{"compound": "GaAl7N8", "space_group": "Cmmm", "system": "+2% biaxial strain in the (001) plane", "method": "DFT (PBEsol)", "remark": "without LO-TO splitting", "highest-frequency Γ mode without LO–TO splitting [cm⁻¹]": 724}
{"compound": "HfSnPt2Se8", "space_group": "P2/m", "method": "r2SCAN+rVV10", "remark": "without LO-TO splitting", "highest-frequency Γ mode without LO–TO splitting [cm⁻¹]": 242}
{"compound": "Na2CdZn3AlGaSe8", "space_group": "P1", "method": "r2SCAN meta-GGA", "remark": "without LO-TO splitting", "highest-frequency Γ mode without LO–TO splitting [cm⁻¹]": 365}
{"compound": "TaCrMn", "space_group": "Imma", "method": "DFT (PBEsol)", "remark": "without LO-TO splitting", "highest-frequency Γ mode without LO–TO splitting [cm⁻¹]": 388}
{"compound": "Zn2Ga2O5", "space_group": "R3m", "system": "+3% biaxial strain in the (10-10) plane, other dimensions held", "method": "r2SCAN meta-GGA", "remark": "without LO-TO splitting", "highest-frequency Γ mode without LO–TO splitting [cm⁻¹]": 636}
{"compound": "YZn2Al3", "space_group": "P6/mmm", "method": "PET-OMAD-S (machine-learned potential)", "remark": "without LO-TO splitting", "highest-frequency Γ mode without LO–TO splitting [cm⁻¹]": 405}
{"compound": "Fe3MgSn2", "space_group": "P6/mmm", "method": "HSE06 hybrid DFT", "remark": "doubtful; without LO-TO splitting", "highest-frequency Γ mode without LO–TO splitting [cm⁻¹]": 318}
{"compound": "Nb4CN3", "space_group": "P2/m", "method": "DFT (PBEsol)", "remark": "without LO-TO splitting", "highest-frequency Γ mode without LO–TO splitting [cm⁻¹]": 731}
{"compound": "GeSb2Te4", "space_group": "R3m", "system": "+2.25% shear strain between [1-100] and [0001]", "method": "r2SCAN+rVV10", "remark": "without LO-TO splitting", "highest-frequency Γ mode without LO–TO splitting [cm⁻¹]": 186, "experiment": "GeSb2Te4 (alloy, R-3m): highest zone-centre phonon = 172.5 cm⁻¹ (film, Raman scattering at 633 nm)"}
{"compound": "La2NiZn", "space_group": "Amm2", "system": "at 3 GPa", "method": "PET-OMat-S (machine-learned potential)", "remark": "without LO-TO splitting", "highest-frequency Γ mode without LO–TO splitting [cm⁻¹]": 182}
{"compound": "CaV2Ga4", "space_group": "I4/mmm", "method": "DFT (PBEsol)", "remark": "without LO-TO splitting", "highest-frequency Γ mode without LO–TO splitting [cm⁻¹]": 277}
{"compound": "GeI2", "space_group": "R-3m", "method": "r2SCAN+rVV10", "remark": "without LO-TO splitting", "highest-frequency Γ mode without LO–TO splitting [cm⁻¹]": 173}
{"compound": "InBiO4", "space_group": "P2/c", "method": "MACE-MPA-0 (machine-learned potential)", "remark": "without LO-TO splitting", "highest-frequency Γ mode without LO–TO splitting [cm⁻¹]": 577}
{"compound": "AlB2-type YSi2", "system": "+1.6% uniaxial strain along [0001]", "method": "r2SCAN meta-GGA", "remark": "without LO-TO splitting", "highest-frequency Γ mode without LO–TO splitting [cm⁻¹]": 411}
{"compound": "Rb2Na2HfS4", "space_group": "C222", "method": "PET-OMat-S (machine-learned potential)", "remark": "without LO-TO splitting", "highest-frequency Γ mode without LO–TO splitting [cm⁻¹]": 361}
{"compound": "C3BrN", "space_group": "P21/m", "system": "at 1 GPa", "method": "PET-MAD-S 1.6+D3(BJ) (machine-learned potential)", "remark": "without LO-TO splitting", "highest-frequency Γ mode without LO–TO splitting [cm⁻¹]": 2308}
{"compound": "Sr3OSe2", "space_group": "P-3m1", "method": "DFT (PBEsol)", "remark": "without LO-TO splitting", "highest-frequency Γ mode without LO–TO splitting [cm⁻¹]": 292}
{"compound": "Bi3InS6", "space_group": "R3m", "method": "PET-MAD-S 1.6+D3(BJ) (machine-learned potential)", "remark": "without LO-TO splitting", "highest-frequency Γ mode without LO–TO splitting [cm⁻¹]": 280}
{"compound": "Ta2CrCo", "space_group": "Fm-3m", "method": "MACE-MPA-0 (machine-learned potential)", "remark": "without LO-TO splitting", "highest-frequency Γ mode without LO–TO splitting [cm⁻¹]": 243}
{"compound": "Cd2Zn3Se4Te", "space_group": "R3m", "method": "r2SCAN meta-GGA", "remark": "without LO-TO splitting", "highest-frequency Γ mode without LO–TO splitting [cm⁻¹]": 233}
{"compound": "YRuGe3", "space_group": "I4mm", "method": "PET-MAD-S 1.6 (machine-learned potential)", "remark": "without LO-TO splitting", "highest-frequency Γ mode without LO–TO splitting [cm⁻¹]": 298}
{"compound": "Zn2SiGeSe6", "space_group": "R3", "system": "-1.5% uniaxial strain along [0001]", "method": "rVV10", "remark": "without LO-TO splitting", "highest-frequency Γ mode without LO–TO splitting [cm⁻¹]": 320}
{"compound": "Nb3Pd2", "space_group": "I4/mmm", "system": "+3% biaxial strain in the (001) plane, other dimensions held", "method": "PET-OMat-S (machine-learned potential)", "remark": "without LO-TO splitting", "highest-frequency Γ mode without LO–TO splitting [cm⁻¹]": 196}
{"compound": "TaMnRu2", "space_group": "P4/mmm", "method": "r2SCAN meta-GGA", "remark": "without LO-TO splitting", "highest-frequency Γ mode without LO–TO splitting [cm⁻¹]": 260}
{"compound": "InScO3", "space_group": "P63/mmc", "method": "DFT (PBEsol)", "remark": "without LO-TO splitting", "highest-frequency Γ mode without LO–TO splitting [cm⁻¹]": 634}
{"compound": "SbRh3", "space_group": "Pm-3m", "method": "BEEF-vdW", "remark": "without LO-TO splitting", "highest-frequency Γ mode without LO–TO splitting [cm⁻¹]": 219}
{"compound": "SrAg4P2", "space_group": "R-3m", "method": "HSE06 hybrid DFT", "remark": "without LO-TO splitting", "highest-frequency Γ mode without LO–TO splitting [cm⁻¹]": 236}
{"compound": "Na3Ag3Sb2", "space_group": "R-3m", "method": "vdW-DF2", "remark": "without LO-TO splitting", "highest-frequency Γ mode without LO–TO splitting [cm⁻¹]": 190}
{"compound": "YScAl2N4", "space_group": "C2/m", "method": "DFT (PBEsol)", "remark": "without LO-TO splitting", "highest-frequency Γ mode without LO–TO splitting [cm⁻¹]": 666}
{"compound": "Lu4N2O3", "space_group": "C2/m", "method": "MACE-MPA-0 (machine-learned potential)", "remark": "without LO-TO splitting", "highest-frequency Γ mode without LO–TO splitting [cm⁻¹]": 691}
{"compound": "Ta5Pt", "space_group": "Cmmm", "method": "DFT (PBEsol)", "remark": "without LO-TO splitting", "highest-frequency Γ mode without LO–TO splitting [cm⁻¹]": 189}
{"compound": "CaPdCuP2", "space_group": "I-4m2", "method": "DFT (PBEsol)", "remark": "without LO-TO splitting", "highest-frequency Γ mode without LO–TO splitting [cm⁻¹]": 442}